Zn2SeO3 (Pn-3m, cubic) by r²SCAN -> volume per atom 12.5 Å³/atom
K4Cs4Te3Se (I4mm, tetragonal) by r²SCAN -> volume per atom 46.0 Å³/atom
Pt2Hf3Sc (Pmc2_1, orthorhombic) by PBEsol -> volume per atom 19.8 Å³/atom
Ga2In3P3Sb2 (Cm, monoclinic) by PBEsol -> volume per atom 26.3 Å³/atom
CuNi8 (I4/mmm, tetragonal) by PBEsol -> volume per atom 10.5 Å³/atom
Ca3Ir2Ge4 (C2/m) by SevenNet-l3i5 (machine-learned potential) -> volume per atom 21.1 Å³/atom
UGe3 (Pm-3m) by r²SCAN -> volume per atom 18.3 Å³/atom; vs measured: volume = 18.60 Å³/atom (diffraction)
Zr4C2SbS (P-6m2, hexagonal) by PET-OMat-S (machine-learned potential) -> volume per atom 16.8 Å³/atom
Ga4Co8Nb3Ta (Pm-3m, cubic) by MACE-MPA-0 (machine-learned potential) -> volume per atom 13.1 Å³/atom
InPd4Y5 (P4/mmm, tetragonal) by PBEsol -> volume per atom 21.7 Å³/atom
Cs2AgPbBr6 (I4/m) by HSE06 -> volume per atom 36.2 Å³/atom
Bi2SeSCl2 (Pmc2_1, orthorhombic) by rev-vdW-DF2 -> volume per atom 27.2 Å³/atom
Al4NiAg2Ir (Fmm2, orthorhombic) by r²SCAN -> volume per atom 14.2 Å³/atom
Zn6RuCa2 (P-3m1, trigonal) by r²SCAN -> volume per atom 17.9 Å³/atom
ordered Ta0.25Nb0.75Ru (P4/mmm, tetragonal) by PBEsol -> volume per atom 15.5 Å³/atom
Ni2Si (P-62m) by r²SCAN -> volume per atom 10.7 Å³/atom; vs measured: Ni2Si (P63/mmc): volume = 10.22 Å³/atom (diffraction)